Compound; Space group; Case; measured; Functional; Remark; Result
Zr4Al2CN; P-3m1; -; -; DFT-PBEsol; -; density of states within about 0.2 eV of the Fermi level 0.378 states/eV per atom
hexagonal Ba4Ta2O9; No. 176; biaxial ε_∥ = -1.2%, (0001) plane; -; PET-OMAD-S (machine-learned potential); -; lowest optical phonon at the zone centre (negative if imaginary) 32.95 cm⁻¹
tetragonal Al2NP; No. 115; +2.4% biaxial (110) strain at constant perpendicular cell length; -; DFT-PBE; -; "energy relative to the unstrained cell 13.79 meV/atom; mean in-plane stress, positive in tension 5.822 GPa"
PbBe2Ge2; P4/nmm; -; -; DFT-PBEsol; -; volume 17 Å³ per atom
trigonal TiV2MoN4; No. 164; P-3m1 site ordering, fraction of unlike pairs = 9%; -; DFT-PBEsol; -; "density of states within about 0.4 eV of the Fermi level 0.426 states/eV per atom; energy relative to the P3m1 order with 9% unlike pairs 4.174 meV/atom"
rhombohedral ordered Ge1.5Si1.5N4; No. 146; biaxial ε_∥ = -1.2%, (0001) plane; -; DFT-PBEsol; -; strain normal to the (0001) plane 0.635 %
cubic tricesium antimonide (Cs3Sb); No. 225; pressure: 2 GPa; -; PET-OMat-S+D3(BJ) (machine-learned potential); -; lowest optical phonon at the zone centre (negative if imaginary) 53.82 cm⁻¹
3R-MoSSe; No. 160; biaxial ε_∥ = +2%, (0001) plane; MoSSe (Janus 1H monolayer, P3m1): optical gap 1.75 eV (monolayer, 77 K, photoluminescence); HSE06@PBE; -; calculated band gap 1.1 eV
tetragonal ScSi2NbO8; No. 119; -; -; DFT-r2SCAN; -; energy of formation -3.2 eV per atom
trigonal PbSiGe2; No. 156; biaxial ε_∥ = -1.6%, (0001) plane; -; PET-OMAD-S (machine-learned potential); -; "energy relative to the unstrained cell 4.035 meV/atom; mean in-plane stress, positive in tension -1.530 GPa"
tetragonal NiCuAl2; No. 123; biaxial ε_∥ = +3%, (001) plane; -; PET-OMAD-S (machine-learned potential); -; lowest optical phonon at the zone centre (negative if imaginary) 147.9 cm⁻¹
Ga2AlAs3; P3m1; -2.4% biaxial strain in the (10-10) plane, other dimensions held; -; PET-OMAD-S (machine-learned potential); without LO-TO splitting; top optical phonon 380 cm⁻¹
Zr2SSe2Te; -; 2D slab, ε_biax = -1% in plane; -; WC; doubtful; work function 5.1 eV
orthorhombic AlInGa2Sb4; No. 16; -; -; DFT-PBEsol; -; volume 24 Å³ per atom
orthorhombic SnSi2O6; No. 21; -; -; DFT-PBE; -; calculated smallest direct gap 3.184 eV
cubic ordered Al0.25Ga0.75P; No. 215; biaxial ε_∥ = -1.2%, (001) plane; -; DFT-PBE; -; calculated band gap 1.6 eV
orthorhombic ScFeRh; No. 74; biaxial ε_∥ = +3%, (001) plane; -; PET-OMat-S (machine-learned potential); -; "energy relative to the unstrained cell 13.86 meV/atom; mean in-plane stress, positive in tension 4.724 GPa"
trigonal Hf2NbCN2; No. 164; -; -; SevenNet-0 (machine-learned potential); -; energy of formation -1.3 eV per atom
Ga2AsBr; R3m; -1% biaxial strain in the (0001) plane; -; DFT-r2SCAN; -; calculated smallest direct gap 1.444 eV
hexagonal zinc telluride (ZnTe); No. 186; -; ZnTe (F-43m): volume 28.08 Å³/atom (diffraction); DFT-PBE; -; volume 30 Å³ per atom
monoclinic TaSiC2; No. 6; uniaxially strained by -2.25% along [001]; -; DFT-r2SCAN; -; volume 12 Å³ per atom
tetragonal NbZrCN; No. 123; uniaxially strained by -1% along [100]; -; DFT-r2SCAN; doubtful: it includes the strain energy of another functional's geometry; energy relative to the unstrained cell 4.306 meV/atom
tetragonal ZnGe4S5; No. 139; pressure: 6 GPa; -; DFT-PBEsol; -; "lattice constant a 3.657 Å; lattice constant c 25.58 Å; density 5.012 g/cm³; mean distance to the nearest neighbour 2.505 Å; shortest distance from Ge to its first shell of neighbours 2.484 Å; longest distance from Ge to its first shell of neighbours 2.683 Å"
AgTaO3; R-3c; +1.5% uniaxial strain along [0001]; -; DFT-PBEsol; -; "hole mass (harmonic mean over directions) 1.542 m_e; energy relative to the unstrained cell 1.269 meV/atom; uniaxial stress, positive in tension 2.437 GPa"